Simulation summary

Calculations on ZnB2O4 (zinc metaborate) in I-4, no. 82 with r2SCAN yield a V/N of 8.3 Å³/atom.
Calculations on Ta2Ni2Ga in P4/mbm with r2SCAN yield a V/N of 14.3 Å³/atom.
Calculations on rock-salt thorium monocarbide in Fm-3m, no. 225 with r2SCAN yield a V/N of 19.3 Å³/atom.
With r2SCANh, we obtain for Li3CuBe2Se4 in I-42m, no. 121 a V/N of 16.8 Å³/atom.
Calculations on Be2C (beryllium carbide) in Fm-3m, no. 225 with PBE yield a V/N of 6.8 Å³/atom. Measurements on it find a volume of 6.77 Å³/atom (diffraction).
With r2SCAN, we obtain for UPS in P4/nmm a V/N of 20.0 Å³/atom. In the lab, it shows a volume of 19.34 Å³/atom (diffraction).
Calculations on ScAsO3 in R3c, no. 161 with r2SCAN+D4 yield a V/N of 12.3 Å³/atom.
Calculations on K3SbSe4 in R3c with PBE yield a V/N of 34.1 Å³/atom. In experiments on it, the volume is 31.74 Å³/atom (diffraction).
Calculations on BiCdS2Cl in Pnma, no. 62 with r2SCAN yield a V/N of 24.2 Å³/atom. As measured, it has a volume of 23.76 Å³/atom (293 K, diffraction).
With HSE06, we obtain for Ba4Lu2Hf4O15 in P2_1, no. 4 a V/N of 14.3 Å³/atom.
With HSE06, we obtain for half-Heusler LuPtSb in F-43m a V/N of 22.8 Å³/atom.
Calculations on Zr3ON3Br in Cmcm with r2SCAN yield a V/N of 15.4 Å³/atom.